Task: estimate the DFT (r2SCAN) result for triclinic Hg2O8Te2W (P-1) (remark: without LO-TO splitting).
Answer: highest phonon wavenumber at q = 0 (without LO–TO splitting) 951 cm^-1

Q: What does r²SCAN+rVV10 give for tetragonal BrN4Rb (I4/mmm)?
A: The E_f is -0.6 eV atom⁻¹.

Q: What does hybrid DFT (HSE06) give for monoclinic BeLiN (P21/c)?
A: The calculated band gap is 3.2 eV.

Q: What does r²SCAN, of the electrons alone, at long wavelengths give for orthorhombic Cl2O3Sb2Zn (Pnma)?
A: The linear birefringence is 0.056 and the index of refraction is 1.986.

Q: What does DFT (r2SCAN) give for CuZn2ScS4 (R3m)?
A: The calculated band gap is 1.1 eV.

Task: estimate the r²SCAN+rVV10, averaged at 300 K result for tetragonal GeMn3S4 (I4/mmm).
Answer: mean hole effective mass mh* 0.17 m₀

Q: What does r²SCAN, of the electrons alone, at long wavelengths give for triclinic BrMoTe4 (P-1)?
A: The linear birefringence is 0.592 and the index of refraction is 3.202.

Q: What does r²SCAN+rVV10 give for triclinic HNNa2O4 (P1)?
A: The volume is 12 A^3/atom.

Q: What does DFT (r2SCAN) give for SrPd2Si2 (P4/nmm)?
A: The net spin moment is 0.0 μB per atom.

Task: estimate the DFT (PBEsol) result for tetragonal AuO2 (P42/mnm).
Answer: E_f 0.1 eV atom⁻¹

Task: estimate the r²SCAN+rVV10 result for trigonal ordered Mg2.5Cd1.5Ta2O9 (P3).
Answer: ρ_calc 7.08 g/cc and E_coh per atom 6.03 eV atom⁻¹

Q: What does DFT (r2SCAN) give for Pd3CdH (Pm-3m)?
A: The calculated band gap is 0.0 eV.

Q: What does DFT (r2SCAN) give for BaSr4Au2O8 (I4/mmm)?
A: The calculated band gap is 1.8 eV.

Q: What does DFT (PBEsol) give for IrTe2 (P-3m1)?
A: The calculated band gap is 0.0 eV.
When IrTe2 (C2/m) is measured, the band gap is 0 eV (a metal, no gap).

Task: estimate the r²SCAN+rVV10 result for tetragonal CuNaTe2 (I-4m2).
Answer: E_f -0.4 eV atom⁻¹

Q: What does DFT (r2SCAN) give for monoclinic F7SmZr (P21/c) (remark: without LO-TO splitting)?
A: The highest phonon wavenumber at q = 0 (without LO–TO splitting) is 633 cm^-1.